Simulation summary

* stishovite (SiO2) (space group P42/mnm), +2% uniaxial strain along [100]: TASK computed energy band gap 7.82 eV; vs measured: unstrained SiO2 (P42/mnm): optical gap 8.75 eV (single crystal, 290 K, optical absorption threshold)
* SrGaSiH (space group P3m1), biaxially strained by -1% in the (0001) plane: PBE+D3(BJ) computed energy band gap 0.36 eV
* TaTiMo2 (space group Cmm2): revPBE computed energy band gap 0.00 eV
* NaTiS2 (space group R-3m): DFT-LDA computed energy band gap 0.00 eV
* rock-salt ScS (space group Fm-3m), biaxially strained by +2% in the (111) plane: DFT (PBEsol) computed energy band gap 0.00 eV; vs measured: unstrained ScS (Fm-3m): band gap 0 eV (metallic, no gap)
* MgSe (space group Cmc21): HSE06@PBE computed energy band gap 3.56 eV; vs measured: MgSe (zinc blende, F-43m): band gap 4.05 eV (300 K)
* rock-salt CaS, biaxially strained by +0.8% in the (111) plane: PBE0@PBE computed energy band gap 4.16 eV; vs measured: unstrained CaS (Fm-3m): band gap 4.4 eV (indirect)
* hexagonal Li3P, biaxially strained by +1% in the (11-20) plane: GW (G0W0 from PBE) computed energy band gap 1.45 eV
* fluorite CdF2 (space group Fm-3m), +0.8% biaxial strain in the (001) plane: MS2 computed energy band gap 3.28 eV; vs measured: unstrained CdF2 (Fm-3m): band gap 8.0 eV (approximate value)
* LiAgIn2Te4 (space group I-4): HSE06@PBE computed energy band gap 1.58 eV
* MoSb (space group P-6m2): LAK computed energy band gap 0.00 eV
* CaMg2Bi2 (space group P-3m1), pressure: 4 GPa: HSE06@PBE computed energy band gap 1.08 eV